We ran r2SCAN, from the Fermi surface on In4GeS3 (space group I4/mmm) and found that its average plasma frequency ω<sub>p</sub> is 4.91 eV.
When YRhGa<sub>3</sub>Ge (space group #139) is calculated with r2SCAN, from the Fermi surface, the average plasma frequency ω<sub>p</sub> is 4.34 eV.
When Ti<sub>4</sub>N (space group #12) is calculated with r2SCAN, from the Fermi surface, the average plasma frequency ω<sub>p</sub> is 2.57 eV.
We ran r2SCAN, from the Fermi surface on BaZnSi (space group #194) and found that its average plasma frequency ω<sub>p</sub> is 2.01 eV.
When MgB2 (space group I41/amd) is calculated with r2SCAN+rVV10, from the Fermi surface, the average plasma frequency ω<sub>p</sub> is 6.91 eV. As measured, MgB2 (P6/mmm) has a plasma energy of 6.3 eV (in the basal plane, 295 K, ellipsometry and reflectivity).
We ran r2SCAN, from the Fermi surface on MgZr<sub>4</sub>C<sub>3</sub> (space group #166) and found that its average plasma frequency ω<sub>p</sub> is 2.64 eV.
We ran r2SCAN, from the Fermi surface on Hf<sub>5</sub>N<sub>2</sub> (space group #166) and found that its average plasma frequency ω<sub>p</sub> is 3.47 eV.
When Y<sub>2</sub>Ni<sub>12</sub>As<sub>7</sub> (space group #174) is calculated with r2SCAN, from the Fermi surface, the average plasma frequency ω<sub>p</sub> is 1.99 eV.
We ran r2SCAN, from the Fermi surface on Ba3Ga3Si (space group Imm2) and found that its average plasma frequency ω<sub>p</sub> is 1.57 eV.
We ran r2SCAN+rVV10, from the Fermi surface on Cs<sub>2</sub>HgAsBr<sub>6</sub> (space group #225) and found that its average plasma frequency ω<sub>p</sub> is 2.76 eV.
We ran r2SCAN, from the Fermi surface on Pd5Se4 (space group P21/c) and found that its average plasma frequency ω<sub>p</sub> is 2.73 eV.
When In4PS8 (space group F-43m) is calculated with r2SCAN, from the Fermi surface, the average plasma frequency ω<sub>p</sub> is 2.18 eV.